{"compound": "Mg4BiAsN6", "space_group": "Cm", "method": "DFT-PBEsol", "calculated smallest direct gap [eV]": 1.231}
{"compound": "AuCu2Zn", "space_group": "P4/mmm", "method": "DFT-HSE06", "elastic Debye temperature [K]": 267.7}
{"compound": "K2BeO2", "space_group": "I4/mmm", "method": "PBE0", "calculated band gap [eV]": 5.0}
{"compound": "GaNbO4", "space_group": "C2/m", "system": "+1.5% biaxial strain in the (001) plane", "method": "PET-MAD-S 1.6 (machine-learned potential)", "volume [Å³/atom]": 13, "experimental value": "unstrained GaNbO4 (C2): volume 12.59 Å³/atom (diffraction)"}
{"compound": "Ni2AuZn3", "space_group": "P4/mmm", "method": "DFT-HSE06", "density of states within about 0.2 eV of the Fermi level [states/eV per atom]": 0.245}
{"compound": "MgBe2As2", "space_group": "P-3m1", "method": "r2SCANh", "calculated smallest direct gap [eV]": 3.430}
{"compound": "Sc6AlGaSi4", "space_group": "C2/m", "method": "DFT-r2SCAN", "formation energy [eV/atom]": -0.7}
{"compound": "MgTiSe3", "space_group": "R-3", "method": "PET-OMat-S (machine-learned potential)", "volume [Å³/atom]": 23}
{"compound": "WPtCu", "space_group": "P4/nmm", "system": "-1% biaxial strain in the (110) plane", "method": "DFT-r2SCAN", "density of states within about 0.2 eV of the Fermi level [states/eV per atom]": 0.428, "energy relative to the unstrained cell [meV/atom]": 2.501, "mean in-plane stress, positive in tension [GPa]": -2.684}
{"compound": "TiCr5", "space_group": "C2/m", "system": "-0.8% biaxial strain in the (010) plane", "method": "DFT-r2SCAN", "volume [Å³/atom]": 12}
{"compound": "Ba2TlO3Br", "space_group": "P4/nmm", "method": "evGW0@r2SCAN", "calculated band gap [eV]": 1.0}
{"compound": "LaBiO2Te", "space_group": "I4mm", "method": "SCAN+rVV10", "formation energy [eV/atom]": -2.1}
{"compound": "CsYS2O8", "space_group": "P-3m1", "method": "SevenNet-0 (machine-learned potential)", "elastic constant C11 [GPa]": 55.70, "elastic constant C12 [GPa]": 38.46, "elastic constant C13 [GPa]": 11.81, "elastic constant C33 [GPa]": 21.54, "elastic constant C44 [GPa]": -15.90}
{"compound": "Ga4P2AsSb", "space_group": "P3m1", "method": "DFT-PBEsol", "volume [Å³/atom]": 23}
{"compound": "B2 MnPd", "space_group": "Pm-3m", "method": "SCAN", "remark": "not the ground state", "calculated band gap [eV]": 0.0, "experimental value": "MnPd (P4/mmm): band gap 0 eV (metallic, no gap)"}
{"compound": "TiVB4", "space_group": "P6/mmm", "method": "OFR2", "volume [Å³/atom]": 8}
{"compound": "Ti4CuAl3", "space_group": "P4/mmm", "method": "optB86b-vdW", "formation energy [eV/atom]": -0.3}
{"compound": "Sr3Lu4O9", "space_group": "R3", "method": "r2SCAN+D3(BJ)", "static dielectric constant": 16}
{"compound": "Ta3Pd", "space_group": "Cmmm", "method": "DFT-r2SCAN", "remark": "without LO-TO splitting", "highest zone-center phonon frequency [cm-1]": 180}
{"compound": "ScAl2B2N5", "space_group": "Imm2", "method": "PET-OMat-S (machine-learned potential)", "shear modulus (Hill average) [GPa]": 87.81, "Young's modulus (Hill average) [GPa]": 231.8, "Poisson's ratio (Hill average)": 0.320, "longitudinal speed of sound in a polycrystal [km/s]": 9.832, "transverse speed of sound in a polycrystal [km/s]": 5.062, "elastic Debye temperature [K]": 804.4}
{"compound": "GaAl3SbAs3", "space_group": "Pmm2", "method": "DFT (LDA)", "remark": "doubtful", "mean electron effective mass [m_e]": 0.15}
{"compound": "TaNiTi2", "space_group": "P4/mmm", "method": "rev-vdW-DF2", "formation energy [eV/atom]": -0.2}
{"compound": "ScCo3B2", "space_group": "P6/mmm", "method": "DFT (LDA)", "calculated band gap [eV]": 0.0}
{"compound": "BaCa", "space_group": "P63/mmc", "system": "on the lattice of BaSr", "method": "HISS+SOC", "density of states within about 0.2 eV of the Fermi level [states/eV per atom]": 1.339, "mean Fermi velocity [10⁵ m/s]": 2.964}
{"compound": "CdGeBi2", "space_group": "I-42d", "method": "DFT-PBEsol", "density of states within about 0.2 eV of the Fermi level [states/eV per atom]": 0.133}
{"compound": "BeNaAgSiSe4", "space_group": "I-4", "method": "DFT-r2SCAN", "density [g/cm³]": 4.377, "mean distance to the nearest neighbour [Å]": 2.371, "lattice constant a [Å]": 6.150, "lattice constant c [Å]": 9.705, "mean distance from Ag to its 4 nearest neighbours [Å]": 2.741, "mean distance from Na to its 4 nearest neighbours [Å]": 2.779}
{"compound": "D019 YMg3", "method": "DFT-r2SCAN", "volume [Å³/atom]": 25}
{"compound": "Zr3IrZnNiAl3", "space_group": "P-6", "method": "PET-OMat-S (machine-learned potential)", "remark": "doubtful: it relaxed to a cell whose proportions differ from the given one's by over 8%", "lowest optical phonon at the zone centre (negative if imaginary) [cm⁻¹]": 122.2}
{"compound": "KSeO2F", "space_group": "P21/m", "system": "+0.8% uniaxial strain along [100]", "method": "DFT-HSE06", "lowest optical phonon at the zone centre (negative if imaginary) [cm⁻¹]": 43.98}
{"compound": "Ti4ZnSiC2", "space_group": "P-6m2", "method": "DFT-PBEsol", "remark": "without LO-TO splitting", "highest zone-center phonon frequency [cm-1]": 655}
{"compound": "Cr3Si-type Ti3Pt", "system": "at 3 GPa", "method": "DFT-PBEsol", "density of states within about 0.2 eV of the Fermi level [states/eV per atom]": 1.193}
{"compound": "FrTlInCl3", "space_group": "Cmmm", "method": "DFT-r2SCAN", "density [g/cm³]": 4.748, "mean distance to the nearest neighbour [Å]": 3.096, "lattice constant a [Å]": 6.752, "lattice constant b [Å]": 19.91, "lattice constant c [Å]": 6.750, "mean distance from Tl to its 6 nearest neighbours [Å]": 3.320}